NaCrF4 (P21/c): theory against experiment

### Volume
| source | value | notes |
|---|---|---|
| measured | 12.66 Å³/atom | diffraction |
| PBE+U | 13.39 Å³/atom | calculated |
| r²SCAN+U | 12.41 Å³/atom | calculated |